First-principles data

r²SCAN+D3(BJ) run on Bi₂Lu₂AsCl in P3m1, trigonal, under 2 GPa pressure finished: lattice parameter a = 3.788 Å, c = 25.80 Å, ρ = 9.098 g/cm³, average nearest-neighbor distance ⟨d_NN⟩ = 2.910 Å, smallest first-neighbour distance of bismuth = 2.807 Å, d_max from Bi to its first coordination shell = 3.788 Å
PBEsol run on Ba3ZrTi2O9 in Pmm2, at 10 GPa finished: lattice parameter a = 3.988 Å, b-axis lattice constant = 11.85 Å, c = 4.013 Å, ρ = 6.506 g/cm³, average nearest-neighbor distance ⟨d_NN⟩ = 2.097 Å, smallest first-neighbour distance of oxygen = 1.866 Å
PBE run on rock-salt InN finished: lattice parameter a = 4.708 Å, ρ = 8.198 g/cm³, average nearest-neighbor distance ⟨d_NN⟩ = 2.354 Å, smallest first-neighbour distance of indium = 2.354 Å, d_max from In to its first coordination shell = 2.354 Å [observed: InN (wurtzite, P63mc): density = 6.81 g/cm³ (300 K)]
PBE run on Mg2ZrTiS6 in R3 finished: lattice parameter a = 6.356 Å, c = 17.47 Å, ρ = 3.098 g/cm³, average nearest-neighbor distance ⟨d_NN⟩ = 2.477 Å
PBE+U run on NiCaSi₂O₆ in C2/c, monoclinic finished: lattice parameter a = 9.873 Å, b-axis lattice constant = 8.985 Å, c = 5.301 Å, lattice angle β of the conventional cell = 106.2 ° [observed: a = 9.734, b = 8.891, c = 5.228 Å (single crystal, single-crystal X-ray diffraction, on the paper's own axes)]
PBE+D3(BJ) run on MnPbI₄ in R-3m, rhombohedral, under biaxial strain of -0.5% in the (0001) plane finished: lattice parameter a = 4.240 Å, c = 41.98 Å, ρ = 5.868 g/cm³, average nearest-neighbor distance ⟨d_NN⟩ = 3.061 Å, smallest first-neighbour distance of lead = 3.202 Å, d_max from Pb to its first coordination shell = 3.202 Å
PBE+U run on FeBa₂As₂O₈ in C2/m, monoclinic finished: lattice parameter a = 12.53 Å, b-axis lattice constant = 5.486 Å, c = 7.179 Å, lattice angle β of the conventional cell = 106.5 °
PBEsol run on ZrGeO4 in P-4m2, at 6 GPa finished: lattice parameter a = 3.408 Å, c = 5.274 Å, ρ = 6.178 g/cm³, average nearest-neighbor distance ⟨d_NN⟩ = 1.942 Å, smallest first-neighbour distance of germanium = 1.909 Å, d_max from Ge to its first coordination shell = 1.909 Å
r2SCAN run on cubic double perovskite MoCrSr₂O₆ finished: lattice parameter a = 7.817 Å, ρ = 5.829 g/cm³, average nearest-neighbor distance ⟨d_NN⟩ = 2.113 Å
r²SCAN+D3(BJ) run on TiSn3Se8 in C2/m finished: lattice parameter a = 25.29 Å, b-axis lattice constant = 3.762 Å, c = 6.587 Å, ρ = 5.671 g/cm³, average nearest-neighbor distance ⟨d_NN⟩ = 2.655 Å, lattice angle β of the conventional cell = 104.6 °
LDA run on SrBaHf2O6 in P4/mmm, -1% uniaxial strain along [110] finished: lattice parameter a = 4.078 Å, c = 8.189 Å, ρ = 8.265 g/cm³, average nearest-neighbor distance ⟨d_NN⟩ = 2.202 Å, smallest first-neighbour distance of strontium = 2.855 Å, d_max from Sr to its first coordination shell = 2.904 Å
r2SCAN run on SnZrPb₂O₆ in P4/mmm, tetragonal, under 4 GPa pressure finished: lattice parameter a = 4.103 Å, c = 8.138 Å, ρ = 8.729 g/cm³, average nearest-neighbor distance ⟨d_NN⟩ = 2.200 Å, smallest first-neighbour distance of lead = 2.866 Å, d_max from Pb to its first coordination shell = 2.913 Å
PBEsol run on Pd2GeSi in Pmc21, -3% biaxial strain in the (001) plane finished: lattice parameter a = 3.413 Å, b-axis lattice constant = 5.962 Å, c = 5.837 Å, ρ = 8.768 g/cm³, average nearest-neighbor distance ⟨d_NN⟩ = 2.451 Å, smallest first-neighbour distance of silicon = 2.436 Å
PBE+U run on Sn₅Co₆Eu₃ in Immm, orthorhombic finished: lattice parameter a = 4.294 Å, b-axis lattice constant = 10.48 Å, c = 12.55 Å
PBE+D3(BJ) run on ordered PtS₀.₂₅SeTe₀.₇₅ in P3m1, trigonal, under biaxial strain of +1.5% in the (0001) plane finished: lattice parameter a = 3.918 Å, c = 19.07 Å, ρ = 9.897 g/cm³, average nearest-neighbor distance ⟨d_NN⟩ = 2.591 Å, smallest first-neighbour distance of tellurium = 2.643 Å, d_max from Te to its first coordination shell = 2.679 Å
PBEsol run on K3LiGe4 in Pnma finished: lattice parameter a = 7.635 Å, b-axis lattice constant = 9.748 Å, c = 12.33 Å, ρ = 3.003 g/cm³, average nearest-neighbor distance ⟨d_NN⟩ = 2.892 Å
PBE+D3(BJ) run on ordered W₀.₅Mo₀.₅S₂ in Pmma, orthorhombic, under 2 GPa pressure finished: lattice parameter a = 11.84 Å, b-axis lattice constant = 3.135 Å, c = 5.431 Å, ρ = 6.721 g/cm³, average nearest-neighbor distance ⟨d_NN⟩ = 2.396 Å, smallest first-neighbour distance of sulfur = 2.394 Å
PBE run on TiVO4 in Cmmm, -1% uniaxial strain along [010] finished: lattice parameter a = 6.512 Å, b-axis lattice constant = 6.512 Å, c = 2.916 Å, ρ = 4.373 g/cm³, average nearest-neighbor distance ⟨d_NN⟩ = 1.937 Å, smallest first-neighbour distance of titanium = 1.949 Å
r2SCAN run on hexagonal antiperovskite Ba₃NaN finished: lattice parameter a = 8.515 Å, c = 6.930 Å, ρ = 3.427 g/cm³, average nearest-neighbor distance ⟨d_NN⟩ = 3.031 Å, smallest first-neighbour distance of sodium = 4.273 Å, d_max from Na to its first coordination shell = 4.467 Å [observed: a = 8.441, c = 6.982 Å (hexagonal antiperovskite)]
PBEsol run on InScB₂O₆ in R-3, rhombohedral, uniaxially strained by -1.2% along [1-100] finished: lattice parameter a = 4.774 Å, c = 15.39 Å, ρ = 4.515 g/cm³, average nearest-neighbor distance ⟨d_NN⟩ = 1.533 Å, smallest first-neighbour distance of indium = 2.169 Å, d_max from In to its first coordination shell = 2.183 Å
r2SCAN run on TaScO₄ in Cmc2₁, orthorhombic, uniaxially strained by -1.2% along [100] finished: lattice parameter a = 3.689 Å, b-axis lattice constant = 15.81 Å, c = 5.220 Å, ρ = 6.326 g/cm³, average nearest-neighbor distance ⟨d_NN⟩ = 1.952 Å, smallest first-neighbour distance of scandium = 2.069 Å
PBEsol run on W₃NbO₈ in Cmmm, orthorhombic finished: lattice parameter a = 6.989 Å, b-axis lattice constant = 6.998 Å, c = 5.510 Å, ρ = 9.518 g/cm³, average nearest-neighbor distance ⟨d_NN⟩ = 1.990 Å, smallest first-neighbour distance of oxygen = 1.939 Å
PBEsol run on ordered Ta₀.₅Nb₀.₅InSe₂ in P-6m2, hexagonal, under 3 GPa pressure finished: lattice parameter a = 3.337 Å, c = 36.20 Å, ρ = 7.796 g/cm³, average nearest-neighbor distance ⟨d_NN⟩ = 2.627 Å, smallest first-neighbour distance of indium = 2.828 Å, d_max from In to its first coordination shell = 2.862 Å
PBE run on SnGe₄Si in P3m1, trigonal finished: lattice parameter a = 4.152 Å, c = 20.32 Å, ρ = 4.788 g/cm³, average nearest-neighbor distance ⟨d_NN⟩ = 2.494 Å